Computed values

According to DFT (PBE), the indium aluminum antimonide In2AlSb3 in Imm2, No. 44 has an E_f of -0.14 eV/atom. At the DFT (PBEsol) level, the barium strontium copper oxide BaSrCu2O4 in Amm2, No. 38 (remark: doubtful: it includes the strain energy of another functional's geometry) shows an E_f of -1.78 eV/atom. According to revTPSS, Rh3Ge in Pm-3m (remark: doubtful: it includes the strain energy of another functional's geometry) has an E_f of -0.27 eV/atom. At the SevenNet-0 (machine-learned potential) level, LuHgSn in F-43m shows an E_f of -0.37 eV/atom. At the PBE+D3(BJ) level, Ti2S2SeTe in P3m1 shows an E_f of -1.03 eV/atom. At the revTPSS level, a 2D form of titanium tin sulfide TiSn2S6 (remark: doubtful: it includes the strain energy of another functional's geometry) shows an E_f of -0.72 eV/atom. According to SevenNet-0 (machine-learned potential), the strontium tin titanium oxide Sr2SnTiO6 in Fm-3m, No. 225 has an E_f of -2.71 eV/atom. According to DFT (r2SCAN), cubic Sr2Si in Fm-3m, No. 225 has an E_f of -0.46 eV/atom. Experiment gives Sr2Si (Pnma) a formation enthalpy of -119.1 kJ/mol (powder, 298 K, Knudsen effusion mass spectrometry and weight loss). At the DFT (PBEsol) level, the iron gold oxide Fe3Au3O8 in R32, No. 155 shows an E_f of -0.57 eV/atom. According to DFT (PBE), the yttrium scandium indium nitride YSc2In2N5 in R3m, No. 160 (remark: doubtful: it includes the strain energy of another functional's geometry) has an E_f of -0.97 eV/atom. At the PBE+U level, the barium thulium manganese oxide BaTm2MnO5 in I4/mcm, No. 140 shows an E_f of -3.28 eV/atom. According to PET-OMat-S (machine-learned potential), Sn2SSe in Cm, No. 8 (remark: doubtful: it includes the strain energy of another functional's geometry) has an E_f of -0.44 eV/atom. According to DFT (PBE), Na2SiO3 in Cmc21 has an E_f of -2.34 eV/atom. Measurements on Na2SiO3 (Cmc21) find a formation enthalpy of -1556.7 kJ/mol (298 K). At the DFT (PBE) level, PtNi3 intermetallic in C2/m, No. 12 (spins ferromagnetic) shows an E_f of -0.05 eV/atom. According to DFT (PBEsol), Pb7S2Se5 in C2/m has an E_f of -0.53 eV/atom. According to LAK, Bi2ScAlO6 in P4/mmm (remark: doubtful: it includes the strain energy of another functional's geometry) has an E_f of -2.23 eV/atom. According to RPBE, SrZrGaSb in Amm2 (remark: doubtful: it includes the strain energy of another functional's geometry) has an E_f of -0.41 eV/atom. At the DFT (PBE) level, BaSrTi2O6 in Pmm2 shows an E_f of -3.15 eV/atom. According to DFT (r2SCAN), the ruthenium cobalt nickel silicide Ru2CoNi2Si10 in R3m, No. 160 has an E_f of -0.35 eV/atom. According to DFT (PBEsol), the ruthenium silicide RuSi2 in I4/mmm, No. 139 has an E_f of -0.32 eV/atom. Experiment gives RuSi2 (phase not stated) a formation enthalpy of -16 kcal/mol, or -0.231 eV/atom (298 K). At the DFT (PBEsol) level, WGeSi in Pmc2_1, No. 26 shows an E_f of -0.22 eV/atom. According to DFT (r2SCAN), GeScSb3Te7 in P3m1, No. 156 (remark: doubtful: it includes the strain energy of another functional's geometry) has an E_f of -0.37 eV/atom. At the PBE+D3 level, Cs2Zn3N2Te in P6/mmm, No. 191 (remark: doubtful: it includes the strain energy of another functional's geometry) shows an E_f of -0.13 eV/atom. According to SevenNet-l3i5 (machine-learned potential), HfZr2NbO8 in Amm2 has an E_f of -3.07 eV/atom. At the PET-OMAD-S (machine-learned potential) level, Cd5SeTe4 in C2/m shows an E_f of -0.30 eV/atom. According to DFT (PBEsol), the calcium lead antimonide CaPb2Sb2 in P-3m1, No. 164 has an E_f of -0.28 eV/atom. At the PET-MAD-S 1.6 (machine-learned potential) level, SrPd2As2 in I4/mmm shows an E_f of -0.84 eV/atom. According to DFT (PBE), TaNbC2 in P-6 (remark: doubtful: it includes the strain energy of another functional's geometry) has an E_f of -0.13 eV/atom. According to AM05, the beryllium cadmium oxide BeCd3O4 in I-42m, No. 121 (remark: doubtful: it includes the strain energy of another functional's geometry) has an E_f of -1.31 eV/atom. At the DFT (PBE) level, AgInOSe in P3m1, No. 156 shows an E_f of -0.48 eV/atom. According to MACE-MPA-0 (machine-learned potential), the strontium hafnium tin oxide Sr2HfSnO6 in Fm-3m, No. 225 has an E_f of -2.95 eV/atom. At the DFT (PBE) level, Ag2AuSn in Pm (remark: doubtful: it includes the strain energy of another functional's geometry) shows an E_f of -0.03 eV/atom.